DFT results

Formula	Space group	Case	expt.	Functional	Remark	Result
ZnIn4Ga5	P1	Tl substituting for Ga (site 2 of 5), 1 in 15	-	r2SCAN meta-GGA	doubtful	ΔE_sub 0.17 eV
HfZr4TiN6	P3m1	neutral Zr vacancy (site 2 of 4), 36-atom cell	-	DFT (PBEsol)	-	near-Fermi-level density of states (DOS, window half-width ≈ 0.4 eV) 0.314 states/eV per atom
K2PtBr4	P4/mmm	-	-	B3LYP	-	calculated bandgap 3.12 eV
YNiP	P63/mmc	neutral C interstitial, 36-atom cell	-	r2SCAN meta-GGA	-	largest displacement magnitude among host-lattice atoms 0.143 Å
Al2MnCr(110) slab	P4mm	8.2 Å thick	-	HSE06 hybrid DFT	doubtful: it includes the strain energy of another functional's geometry	γ_surf 1.94 J/m^2
MnTaGe(10-10) slab	P-62m	5.6 Å thick	-	HSE12s	doubtful: the result may owe much to the strain of another method's geometry	net spin moment 1.04 μB per atom
CuIrBa2	R3m	neutral antisite copper on the iridium sublattice (Cu_Ir), 28-site supercell	-	DFT (PBEsol)	-	near-Fermi-level density of states (DOS, window half-width ≈ 0.4 eV) 0.705 states/eV per atom
Fe3CrTa4	P4/mmm	neutral tantalum vacancy (V_Ta) (next to 8 Fe), 32-site supercell	-	r2SCAN meta-GGA	-	near-Fermi-level density of states (DOS, window half-width ≈ 0.4 eV) 0.771 states/eV per atom; near-EF spin polarization 2.76 %; cell spin magnetic moment 16.51 μ_B; max. atomic spin moment ms 2.263 μ_B
NbRhO4(100) slab	I4_1md	10.1 Å thick	-	DFT (PBEsol)	-	WF 6.08 eV
CuInS2	Pnma	-	CuInS2 (I-42d): volume 21.22 Å³/atom (diffraction)	HSE06 hybrid DFT	-	cell volume per atom 19.6 Å3/atom
Au2ScYGe2	P3m1	nickel-for-gold substitution (Ni_Au) (7-fold site), 1-in-8 replacement	-	BEEF-vdW	-	near-Fermi-level density of states (DOS, window half-width ≈ 0.4 eV) 0.202 states/eV per atom
YSi2	P6/mmm	bismuth-for-silicon substitution (Bi_Si), 1-in-16 replacement	-	r2SCAN meta-GGA	-	near-Fermi-level density of states (DOS, window half-width ≈ 0.4 eV) 0.473 states/eV per atom
SnPdU(10-10) slab	P6_3/mmc	12.8 Å thick	-	PBEsol+D3(BJ)	-	near-Fermi-level density of states (DOS, window half-width ≈ 0.2 eV) 1.548 states/eV per atom; near-EF spin polarization 60.69 %; max. atomic spin moment ms 2.205 μ_B
Zr3Se4	-	slab model of the (001) surface, ~12 Å thick, outermost Se replaced by S	-	DFT-LDA	-	WF 4.89 eV
TiNi2Al	P63/mmc	-	-	r2SCAN meta-GGA	-	near-Fermi-level density of states (DOS, window half-width ≈ 0.4 eV) 0.635 states/eV per atom
FeNaCs2Br6	I4/mmm	radium-for-cesium substitution (Ra_Cs), 1-in-6 replacement	-	HSE06 hybrid DFT	not the ground state; doubtful: it includes the strain energy of another functional's geometry	ΔE_sub -2.25 eV
Bi2La6AsTe3	P-1	neutral tellurium vacancy (V_Te) (site 1 of 2), 36-atom cell, chemical potentials of the pure elements	-	r2SCAN meta-GGA	-	defect formation energy 4.58 eV
Ni4MoTa5Ru6	Fmm2	-	-	r2SCAN meta-GGA	-	avg. distance from Ta to its 12 NNs 2.779 Å
Al2SrAs2(11-20) slab	P6_3/mmc	8.0 Å thick	-	r2SCAN+D3(BJ)-ATM	-	γ_surf 0.94 J/m^2
BiKO2(100) slab	C2/c	15.9 Å thick	-	TPSS	-	calculated bandgap 2.06 eV
Au5Ag4Zn4	P-1	neutral Au vacancy (next to 8 Au and 4 Zn), 26-atom cell, from the pure elements	-	PET-OMat-S (machine-learned potential)	-	defect formation energy 0.52 eV
TaMo3Se6Te2	P1	-	-	HSE06+D3(BJ)	-	near-Fermi-level density of states (DOS, window half-width ≈ 0.4 eV) 0.274 states/eV per atom
Ru3Sr2O8(110) slab	C2/m	5.4 Å thick	-	PBEsol+SOC	-	net spin moment 0.14 μB per atom
TaSi2C3	Cmc2_1	-	-	HSE12s	-	near-Fermi-level density of states (DOS, window half-width ≈ 0.4 eV) 0.201 states/eV per atom
BaAgI3	C2/m	neutral Ba vacancy, 30-atom cell	-	DFT (PBEsol)	doubtful	cell spin magnetic moment 0.204 μ_B; max. atomic spin moment ms 0.084 μ_B
Zn11MgY	C2/m	dopant pair: middle	-	r2SCAN meta-GGA	-	shortest Mg–Mg distance 3.654 Å
Cd4SSe2Te	Amm2	-	-	PET-OMAD-S (machine-learned potential)	-	E_f -0.51 eV per atom
IrRuSc2	-	slab model of the (110) surface, ~9 Å thick, outermost Ir replaced by Pt	-	DFT (PBEsol)	-	WF 4.23 eV
Pd4Mo	I4/m	neutral molybdenum vacancy (V_Mo), 30-site supercell	-	r2SCAN meta-GGA	-	average outward breathing displacement of the defect's nearest neighbours 0.010 Å; largest displacement magnitude among host-lattice atoms 0.036 Å
Ga2SrBaF10	C2	-	-	SevenNet-l3i5 (machine-learned potential)	-	incompressibility 64 GPa
bcc Cr	-	neutral interstitial chromium (Cr_i), 32-site supercell	-	r2SCAN meta-GGA	-	largest displacement magnitude among host-lattice atoms 0.970 Å
In2Ga2STe5	Cm	-	-	HISS	-	calculated bandgap 0.92 eV